| formula | space group | system | theory | remark | result | measured |
|---|---|---|---|---|---|---|
| ZrPo | P6_3/mmc, hexagonal | - | HSE | - | wavenumber of the lowest-lying optical phonon at the Brillouin zone centre (negative if imaginary) 95.39 cm-1 | - |
| TiNb3S8 | P-3m1, trigonal | - | r²SCAN+rVV10 | - | volume per atom 19.5 Å3/atom | - |
| corundum-type V2O3 | - | at 6 GPa | PET-OMat-S (machine-learned potential) | - | volume per atom 10.4 Å3/atom | V2O3 (R-3c) at ambient pressure: volume 9.91 Å³/atom (diffraction) |
| FeRh2Se4 | P-1, triclinic | - | HSE | doubtful: the cell isn't fully relaxed | maximum site-projected spin moment 3.539 Bohr magnetons | - |
| Ti8Ni | I4/mmm, tetragonal | at 12 GPa | SOGGA11 | - | electronic density of states near the Fermi level (within about 0.2 eV) 1.753 states/eV per atom | - |
| CHN5O3 | Cc, monoclinic | -0.8% uniaxial strain along [001] | r²SCAN+rVV10 | - | volume per atom 10.6 Å3/atom | unstrained CHN5O3 (Cc): volume 11.22 Å³/atom (173 K, diffraction) |
| Cu2Ni3Sn2 | C2/m | -1.5% biaxial strain in the (001) plane | GGA-PBEsol | - | volume per atom 15.2 Å3/atom | - |
| Mn3FeHg2Al2 | Fmmm | - | MACE-MPA-0 (machine-learned potential) | - | incompressibility 110 GPa | - |
| Mg6S2SeTe3 | P3m1, trigonal | - | SevenNet-l3i5 (machine-learned potential) | - | ΔEf -1.08 eV per atom | - |
| Ca2TiSnPN3 | Pm, monoclinic | - | MACE-MPA-0 (machine-learned potential) | - | ΔEf -0.78 eV per atom | - |
| VFe | Imma, orthorhombic | - | GGA-PBEsol | - | volume per atom 11.5 Å3/atom | VFe (Pm-3m): volume 12.32 Å³/atom (diffraction) |
| C5H5Br3GaN | P21/c | - | HSE06+D3(BJ) | - | theoretical minimum direct band gap 4.911 eV; modulus of rigidity (Hill average) 3.95 GPa; E_VRH 10.36 GPa; polycrystalline Poisson's ratio ν (Hill average) 0.312 | - |
| InGa2S4 | Pm, monoclinic | - | r²SCAN+D3(BJ) | - | a 6.434 angstrom; unit cell dimension b 3.611 angstrom; c-axis length 12.31 angstrom; density 4.488 g cm⁻³; mean nearest-neighbour distance 2.389 angstrom; interaxial angle β in the conventional cell 98.41 degrees | - |
| Sc3Au2Zn2Sn2 | Cm, monoclinic | - | HSE | - | electronic density of states near the Fermi level (within about 0.2 eV) 0.414 states/eV per atom | - |
| FeAlGe | I4mm, tetragonal | - | SevenNet-0 (machine-learned potential) | - | θD^el 377.6 K | - |
| hexagonal La2O3 | P-3m1 | -1% biaxial strain in the (11-20) plane | DFT-LDA | - | E_strain 1.537 meV per atom; average in-plane stress (tensile positive) -1.648 GPa | - |
| Rb2GeCl4 | C2/m | - | r²SCAN | - | volume per atom 29.4 Å3/atom | - |
| In3Ga3P5As | P3m1, trigonal | +2% uniaxial strain along [1-100] | PET-MAD-S 1.6 (machine-learned potential) | - | E_strain 2.887 meV per atom; uniaxial stress σ (positive in tension) 1.965 GPa | - |
| GdS2 | P2_1/c, monoclinic | - | r²SCANh | doubtful: the step to a band edge, which was taken from another method's bands, may not hold here | theoretical Eg 0.67 eV | - |
| GdAgOS | P4/nmm, tetragonal | - | GGA-PBEsol | - | total magnetic moment per atom 1.75 μB/atom | - |
| ordered Fe2Si1.5Ge1.5 | C222, orthorhombic | - | HSE | - | theoretical Eg 0.79 eV | - |
| Mg2YSbO6 | R3, rhombohedral | - | r²SCAN | - | electron effective mass m* 0.46 m_0 | - |
| CoRh4 | I4/m, tetragonal | - | r²SCAN | - | electronic density of states near the Fermi level (within about 0.2 eV) 1.224 states/eV per atom; electron spin polarization in an energy window around EF -1.40 %; modulus of rigidity (Hill average) 115.0 GPa; E_VRH 298.9 GPa; elastic constant C11 379.6 GPa; elastic constant C12 165.7 GPa | - |
| Xe | P6_3/mmc, hexagonal | at 4 GPa | HISS | - | theoretical minimum direct band gap 8.123 eV | Xe (Fm-3m) at ambient pressure: band gap 9.28 eV (experimental value quoted from Haensel et al.) |
| AgCuCdSiSe4 | I-4 | - | PET-OMat-S (machine-learned potential) | - | volume per atom 24.7 Å3/atom | - |
| ordered Mg0.5Cd0.5S | P3m1, trigonal | on the lattice of MgZnS2 | HSE | - | electron effective mass m* 0.23 m_0 | - |
| CsVBr6 | F-43m, cubic | - | B3PW91 | - | theoretical minimum direct band gap 1.736 eV | - |
| CsAgZnSe2 | Cmme, orthorhombic | - | r²SCAN | - | electron effective mass m* 0.28 m_0 | - |
| InGaAlSb3 | Cm, monoclinic | +3% uniaxial strain along [001] | evGW0@r²SCAN | - | theoretical Eg 1.03 eV | - |
| YbMn2Pb2 | I4/mmm, tetragonal | - | r²SCAN | not the ground state; doubtful: it relaxed to a cell whose proportions differ from the given one's by over 8%; 4f moments left out | total magnetic moment per atom 1.63 μB/atom | - |
| LiBi2NbSe6 | C2/m, monoclinic | - | r²SCAN | doubtful: it includes the strain energy of another functional's geometry | ΔEf -0.57 eV per atom | - |
| Nb2VReS8 | Imm2, orthorhombic | - | r²SCAN+D3(BJ) | without LO-TO splitting | top zone-centre optical mode 452 cm-1 | - |